Computed values

SCAN0 gives a neutral germanium vacancy (V_Ge) in monoclinic SnGe2SiO8 in P2/m, no. 10 (48 atoms/cell) a calculated largest gap near EF of 1.393 eV, a calculated E_LUMO − E_HOMO of 0.984 eV, a total magnetization of the cell of 4 μ_B and a largest local spin magnetic moment μ_spin of 0.756 μ_B.
RS-DDH gives orthorhombic CaSiN2 in Pna2_1, no. 33 a calculated largest gap near EF of 5.351 eV and a calculated E_LUMO − E_HOMO of 5.351 eV. In the lab, CaSiN2 (Pbca) shows an optical gap of 4.5 eV (at an unstated temperature, by diffuse reflectance).
r2SCAN+D3(BJ) gives a bismuth substitutional on sulfur (Bi_S) in 2H-GaS (substitution level 1/16) a calculated largest gap near EF of 1.154 eV and a calculated E_LUMO − E_HOMO of 0.000 eV. As measured, undoped GaS (P63/mmc) has a band gap of 2.5 eV.
r2SCAN+rVV10 predicts that monoclinic K2CaSn2S4 in C2/m, no. 12 has a calculated largest gap near EF of 1.332 eV and a calculated E_LUMO − E_HOMO of 1.332 eV.
hybrid DFT (HSE06) gives a vanadium substitutional on germanium in rhombohedral GeTe (substitution level 1/16) a calculated largest gap near EF of 0.858 eV, a calculated E_LUMO − E_HOMO of 0.858 eV, a total magnetization of the cell of 3 μ_B and a largest local spin magnetic moment μ_spin of 2.789 μ_B. When undoped GeTe (R3m) is measured, the optical gap is 0.8 eV (crystalline, approximate absorption edge, probably Burstein-shifted above the true gap).
RS-DDH gives a hafnium substitutional on titanium (Hf_Ti) in tetragonal K2CdTiO4 in I-4, no. 82 (substitution level 1/4) a calculated largest gap near EF of 5.480 eV and a calculated E_LUMO − E_HOMO of 5.480 eV.
r2SCAN+D3(BJ)-ATM gives orthorhombic Mg2SiO4 in Cmc2_1, no. 36 a calculated largest gap near EF of 5.834 eV and a calculated E_LUMO − E_HOMO of 5.834 eV. In the lab, Mg2SiO4 (forsterite, Pnma) shows a band gap of 8.7 eV (300 K, normal-incidence specular reflectance).
DFT (r2SCAN) predicts that a bromine substitutional on oxygen (Br_O) (site 1 of 2) in hexagonal BaTiO3 (substitution level 1/18) (remark: doubtful: a missing or small moment may come from starting with too little spin, or none) has a calculated largest gap near EF of 2.321 eV. In the lab, undoped BaTiO3 (perovskite, P4mm) shows a band gap of 3.3 eV (approximate).
RS-DDH gives tetragonal SrHfO3 in I4/mcm a calculated largest gap near EF of 6.441 eV and a calculated E_LUMO − E_HOMO of 6.441 eV. In the lab, SrHfO3 (cubic perovskite, Pm-3m) shows a band gap of 6.1 eV.
MS-B86bl predicts that a neutral interstitial lithium atom (Li_i) in triclinic RbMnI3 in P-1, no. 2 (30 atoms/cell) (remark: doubtful: the moment doesn't fit the electron count, so bands are partly filled on this k-mesh) has a calculated largest gap near EF of 1.766 eV and a calculated E_LUMO − E_HOMO of 0.031 eV.
hybrid DFT (HSE06) gives a neutral In vacancy in InGa3AlP5 in P1 (40-atom cell) a calculated largest gap near EF of 0.845 eV and a calculated E_LUMO − E_HOMO of 0.000 eV.
B1WC predicts that a ruthenium substitutional on cadmium (Ru_Cd) in NaCl-type CdSe (3.7% Ru doping) (remark: doubtful) has a calculated largest gap near EF of 0.244 eV and a calculated E_LUMO − E_HOMO of 0.244 eV. When undoped CdSe (phase not stated) is measured, the band gap is 1.74 eV (direct, approximate).